monoclinic LiYO2: theory against experiment

Volume
- calculated, r²SCAN0: 12.8 Å³/atom
- calculated, the RPA on the volume (on r²SCAN's orbitals): 12.9 Å³/atom
- calculated, DFT (r2SCAN): 12.96 Å³/atom
- calculated, DFT (PBE): 13.18 Å³/atom
- calculated, hybrid DFT (HSE06): 12.9 Å³/atom
- calculated, DFT (PBEsol): 12.75 Å³/atom
- calculated, PET-OMAD-S (machine-learned potential): 12.73 Å³/atom
- calculated, PET-OMat-S (machine-learned potential): 13.15 Å³/atom
- calculated, r²SCAN+rVV10: 12.84 Å³/atom
- calculated, SevenNet-0 (machine-learned potential): 13.37 Å³/atom
- lab: 12.87 Å³/atom (diffraction)